Simulation summary

Q: What does PW91 give for PdIr (space group R-3m, No. 166) (biaxially strained by +1.2% in the (0001) plane)?
A: The Fermi velocity averaged over the Fermi surface is 4.135 10⁵ m/s.

Q: What does PBE give for wurtzite CdSe (space group P63mc) (-2.4% biaxial strain in the (0001) plane)?
A: The hole conductivity effective mass (directional harmonic mean) is 0.169 m₀, the energy relative to the unstrained structure is 9.097 meV/atom and the mean in-plane stress σ_∥ (positive = tensile) is -1.931 GPa.
In experiments on unstrained CdSe (P63mc), the hole mass is 0.6 m_e (density-of-states).

Task: estimate the PBEsol result for barium disulfide (BaS₂) (space group C2/c, No. 15).
Answer: shortest Ba–neighbor distance in the first coordination shell 3.106 Å and longest Ba bond length in the first coordination shell 3.213 Å

Task: estimate the LDA result for Ge₄SSe₃ (space group Pm, No. 6) (biaxially strained by -2.4% in the (001) plane) (remark: doubtful: the gap is so narrow that the bands may be inverted).
Answer: electron effective mass 0.20 m₀

Task: estimate the rev-vdW-DF2 result for beta-tin monoselenide (space group Cmcm, No. 63) (biaxially strained by +1.6% in the (010) plane).
Answer: V/N 27.5 Å³/atom
In the lab, unstrained SnSe (Fm-3m) shows a volume of 27.27 Å³/atom (diffraction).

Q: What does PBEsol give for rock-salt TiC (space group Fm-3m) (at 7.5 GPa)?
A: The V/N is 9.6 Å³/atom.
In experiments on TiC (Fm-3m) at ambient pressure, the volume is 10.13 Å³/atom (diffraction).

Q: What does SevenNet-l3i5 (machine-learned potential) give for Ga₅P₄As (space group R3m, No. 160)?
A: The formation energy per atom is -0.40 eV per atom.

Task: estimate the PBE0@PBE result for Zn₂SSe (space group R3m, No. 160) (under uniaxial strain of +1.2% in the [0001] direction).
Answer: calculated bandgap 3.24 eV

Task: estimate the PBEsol result for Mg₃SbH₃ (space group Pm-3m, No. 221).
Answer: formation energy per atom 0.23 eV per atom

Q: What does PBEsol give for Na₄Mg₂SeS₃ (space group Fmm2, No. 42) (under uniaxial strain of +1.5% in the [010] direction) (remark: without LO-TO splitting)?
A: The ω_max(Γ) is 325 cm-1.

Q: What does PBE give for LiLaAg₂ (space group P4/mmm, No. 123) (under uniaxial strain of -0.8% in the [110] direction)?
A: The mean density of states in a window of roughly ±0.2 eV centred on E_F is 0.691 states/eV per atom, the Fermi velocity averaged over the Fermi surface is 5.018 10⁵ m/s, the energy relative to the unstrained structure is 0.132 meV/atom and the applied uniaxial stress (σ > 0 for tension) is -0.173 GPa.

Task: estimate the GW (G0W0 from PBE) result for KMgScN₂ (space group P-4m2, No. 115) (+2.4% [001] uniaxial strain, lateral dimensions fixed).
Answer: calculated bandgap 2.51 eV

Q: What does r²SCAN+rVV10 give for InBNAs (space group P3m1, No. 156) (0.5 GPa)?
A: The mean density of states in a window of roughly ±0.2 eV centred on E_F is 0.351 states/eV per atom.

Q: What does PBE give for PdIn₂Cu₃Sn₂ (space group Pm, No. 6)?
A: The average In-site bond length (12 nearest neighbors) is 3.167 Å.

Task: estimate the r²SCAN+rVV10 result for cubic palladium diselenide (biaxially strained by -0.8% in the (111) plane).
Answer: mean density of states in a window of roughly ±0.4 eV centred on E_F 0.546 states/eV per atom

Q: What does PBEsol give for HfPN₃ (space group Amm2, No. 38)?
A: The Hill-averaged shear modulus G_H is 65.11 GPa, the VRH Young's modulus is 173.9 GPa, the Poisson's ratio from the Hill-averaged bulk and shear moduli is 0.335, the v_L (polycrystal) is 6.705 km s⁻¹ and the S-wave velocity of the polycrystalline material is 3.338 km s⁻¹.